Simulation summary

Compound; Space group; Case; experimental value; Theory; Result
B3KO9Zn4; P2/c, No. 13; -; -; HSE06+D3; calculated band gap 4.75 eV
rutile F2Fe; -; -; C11 = 121.1 GPa (298 K), C12 = 98.72 GPa (1.5 K), C13 = 88.81 GPa (298 K); r²SCAN+U; "isotropic shear modulus 34.3 GPa; isotropic Young's modulus 93.0 GPa; isotropic Poisson's ratio 0.356; elastic constant C11 124 GPa; elastic constant C12 97.0 GPa; elastic constant C13 91.0 GPa"
CsO12Se2Ta3; P-3m1, No. 164; -; volume = 15.47 Å³/atom (293 K, diffraction); SCAN; volume 15.7 Å³/atom
GdRu2; P63/mmc, No. 194; -; -; r²SCAN+D3; volume 17.6 Å³/atom
FeAl; Pm-3m; -; volume = 12.32 Å³/atom (diffraction); GGA-PBE; volume 11.9 Å³/atom
Cu3KS2; C2/m, No. 12; at the r²SCAN equilibrium geometry; band gap = 1.46 eV (powder, UV-vis absorption); HSE06 with spin-orbit coupling; calculated band gap 1.53 eV
clinopyroxene CrGe2LiO6; P21/c, No. 14; -; -; RPBE; energy of formation -1.66 eV/atom
A15 GeV3; -; -; formation enthalpy = -141.2 kJ/mol (cubic, 298 K); r²SCAN+rVV10; energy of formation -0.40 eV/atom
AlCaN3Si; Cc, No. 9; at the r²SCAN equilibrium geometry; AlCaN3Si (orthorhombic, Cmc21): band gap = 4.91 eV; HISS; calculated least direct gap 5.47 eV
delafossite AgInO2; R-3m, No. 166; -; a = 3.277, c = 18.887 Å (3-layer polytype, powder XRD); r²SCANh; "lattice constant a 3.276 Å; lattice constant c 18.904 Å"
O13V6; C2/m, No. 12; -; formation enthalpy = -4440.5 kJ/mol (298 K); HSE06+D3; energy of formation -2.40 eV/atom
α-O5V2; Pmmn, No. 59; -; optical gap = 2.11 eV (orthorhombic Pmmn, powder, 300 K, UV-vis diffuse reflectance); PBE0; calculated band gap 4.49 eV
sillenite-type Bi12GeO20; -; -; C44 = 25.5 GPa (cubic, single crystal); optB88-vdW; "elastic constant C33 122 GPa; elastic constant C44 25.9 GPa; elastic constant C66 25.9 GPa"
LaSbS2Br2; P21/c; -; volume = 28.48 Å³/atom (diffraction); HSE; volume 30.6 Å³/atom
rock-salt ZrN; Fm-3m; -; formation enthalpy = -87 kcal/mol (298 K); B3LYP; energy of formation -1.77 eV/atom
Ge3Ta5; I4/mcm, No. 140; -; a = 6.6, c = 12.01 Å (α, tetragonal); PBE0; "lattice constant a 6.617 Å; lattice constant c 12.023 Å"